trigonal SrCd₂P₂ in P3̄m1 was studied in r2SCAN meta-GGA, where its volume per atom equals 24 Å3/atom.
Within r2SCAN meta-GGA, AuCd3 in Pm-3m is found to have a volume per atom of 20 Å3/atom. Experiment gives AuCd3 (P63cm) a volume of 20.38 Å³/atom (diffraction).